DFT results

[DFT (PBEsol)] TaTiSi (P4/nbm), 2 + 2 superlattice: atomic volume = 15.5 Å3/atom
[DFT (PBEsol)] orthorhombic CaMgSn2O6 (Amm2), (1+1) SL: atomic volume = 11.5 Å3/atom
[MACE-MPA-0 (machine-learned potential)] trigonal TiNbC (P3m1), (1+1) SL: atomic volume = 13.6 Å3/atom
[DFT (PBEsol)] zinc-blende GeC (F-43m): atomic volume = 11.9 Å3/atom
[r2SCAN meta-GGA] CsBiS2 (R3m): atomic volume = 30.8 Å3/atom
[r2SCAN meta-GGA] TaSi2 (Fddd): atomic volume = 14.6 Å3/atom; vs measured: TaSi2 (P6422): volume 14.47 Å³/atom (diffraction)
[optPBE-vdW] tetragonal AgGaS2 (P-4m2): atomic volume = 22.3 Å3/atom; vs measured: AgGaS2 (I-42d): volume 21.30 Å³/atom (diffraction)
[DFT (PBEsol)] triclinic CaMgGeSiN4 (P1), (2+2) SL: atomic volume = 11.8 Å3/atom
[r2SCAN meta-GGA] wurtzite-derived Mg2SbN3 (Cmc21): atomic volume = 13.5 Å3/atom
[DFT (PBEsol)] orthorhombic PdAg2Au2 (Pmmn), (2+2) SL: atomic volume = 16.3 Å3/atom
[MS-PBEl] Mn2CoGa (F-43m) (remark: doubtful: the run may have ended in a false, metastable or unconverged electronic or spin state): atomic volume = 12.8 Å3/atom
[SCAN] B2 PtAl (Pm-3m): atomic volume = 14.0 Å3/atom
[r2SCAN meta-GGA] monoclinic Ca4AgAuO6 (C2/m), (2+2) SL: atomic volume = 13.7 Å3/atom
[DFT (PBEsol)] tetragonal Hg2SnGeAs4 (I-4): atomic volume = 26.7 Å3/atom
[r2SCAN meta-GGA] ZnCd5S2Te4 (P3m1): atomic volume = 30.7 Å3/atom
[r2SCAN meta-GGA] YCu3AsP (P-3m1), 2 + 2 superlattice: atomic volume = 15.5 Å3/atom